Zr2Si3C3Sn2 (space group P3m1) by DFT-PBE → computed band gap 0.00 eV
CdSiCS (space group P3m1) by DFT-PBEsol (remark: doubtful) → average electronic part of the relative permittivity 9.359, orientationally averaged refractive index in the long-wavelength limit 3.059
AuAgGa2 (space group Fm-3m), at p = 3 GPa by DFT-PBE → density of states N(E) averaged over approximately EF ± 0.2 eV 0.365 states/eV per atom, Fermi velocity averaged over the Fermi surface 11.46 10⁵ m/s
ordered BaHf0.5Zr0.5O3 (space group P4/mmm), +4.5% uniaxial deformation along [100] by DFT-PBE → volume 15.4 Å^3/atom
SnSi4Ge5 (space group Cm) by DFT-PBE → volume 23.5 Å^3/atom
Ag3Sn (space group P-6m2), at p = 5 GPa by DFT (r2SCAN) → volume 18.5 Å^3/atom [experimental value: Ag3Sn (Pmmn) at ambient pressure: volume = 18.49 Å³/atom (diffraction)]
cubic BaZrO3 (space group Pm-3m), -1% biaxial strain in the (111) plane by DFT-PBEsol → strain energy per atom 2.781 meV/atom, average in-plane stress (σxx + σyy)/2 (tensile > 0) -3.102 GPa
zinc silicon nitride (ZnSiN2) (space group R3m) by DFT-PBEsol → lowest zone-center optical phonon frequency (negative if imaginary) 162.2 cm⁻¹
ordered Mo0.75W0.25S2, freestanding sheet, strained +0.8% along both in-plane axes by Stillinger-Weber (force field) → strain energy per atom 1.544 meV/atom, mean normal membrane stress (tension positive) 1.073 N/m
Li2MgMn3O8 (space group R-3m), +2.4% axial strain along [0001] at fixed cross-section by DFT (r2SCAN) → magnetization M 0.64 μ_B/atom [experimental value: Li2MgMn3O8 (P4332): net moment = 0.643 μB/atom (roughly, at 1.8 K, by magnetisation measurements, on a polycrystal)]
ordered TaSi0.5Ge0.5 (space group Pmm2) by WC (remark: doubtful: it includes the strain energy of another functional's geometry) → formation enthalpy -0.26 eV per atom
CoRu (space group Pm-3m), same cell size and shape as CoFe by TPSS → density of states N(E) averaged over approximately EF ± 0.2 eV 1.384 states/eV per atom, Fermi velocity averaged over the Fermi surface 3.727 10⁵ m/s, spin polarisation near the Fermi level -49.42 %, largest on-site spin moment 1.239 Bohr magnetons
ordered W0.25Mo0.75Te2 (space group Imm2), [001], [010] shear strain component = +1.5% by rev-vdW-DF2 → average nearest-neighbor distance ⟨dNN⟩ 2.731 Å, shortest Te nearest-neighbour distance 2.729 Å, distance from Te to its farthest first-shell neighbor 2.737 Å
ordered Nb0.75Ta0.25O2 (space group C222), (100) in-plane biaxial strain of -1% by DFT (r2SCAN) → volume 11.8 Å^3/atom
ordered Sc2IrIn0.5Al0.5 (space group Pmmm) by PET-OMat-S (machine-learned potential) → VRH shear modulus G 41.99 GPa, E_VRH 110.4 GPa
Pt2PdNiSi4 (space group Pm) by DFT-PBEsol → lattice constant a 5.442 Å, lattice constant b 3.508 Å, lattice parameter c 5.890 Å, crystal density 9.860 g cm⁻³, average nearest-neighbor distance ⟨dNN⟩ 2.371 Å, lattice angle β of the conventional cell 90.23 °
Cu2SiP2 (space group Pmmm), at p = 10 GPa by DFT-PBEsol → density of states N(E) averaged over approximately EF ± 0.2 eV 0.372 states/eV per atom
Cd3SnTe4 (space group P4/mmm) by PET-OMAD-S (machine-learned potential) → VRH shear modulus G 22.26 GPa, E_VRH 58.00 GPa, C11 75.95 GPa, C12 45.26 GPa, C13 24.04 GPa, C33 102.3 GPa
ordered Cd0.5Zn0.5ClBr (space group Cm), (100) in-plane biaxial strain of +3% by r2SCAN+D3(BJ) → hole effective mass (harmonic mean over directions) 1.486 mₑ, strain energy per atom 10.36 meV/atom, average in-plane stress (σxx + σyy)/2 (tensile > 0) 2.288 GPa
ordered W0.5Mo0.5S1.75Se0.25 (space group Cm), +0.5% uniaxial deformation along [001] by MACE-MPA-0+D3(BJ) (machine-learned potential) → strain energy per atom 0.325 meV/atom, uniaxial stress σ (positive in tension) 1.169 GPa
Si3Ge2Sn (space group P3m1) by DFT-PBEsol → volume 23.2 Å^3/atom
Fe5Pt3 (space group Im-3m) by revTPSS → magnetization M 2.02 μ_B/atom
L10 TiGa (space group P4/mmm), (001) in-plane biaxial strain of -1.2% by DFT-PBEsol → density of states N(E) averaged over approximately EF ± 0.2 eV 0.699 states/eV per atom, Fermi velocity averaged over the Fermi surface 4.198 10⁵ m/s, strain energy per atom 3.186 meV/atom
NbZrN2 (space group P4/mmm), same cell size and shape as HfZrN2 by PET-OMAD-S (machine-learned potential) (remark: without LO-TO splitting) → highest Γ-point phonon frequency 476 cm⁻¹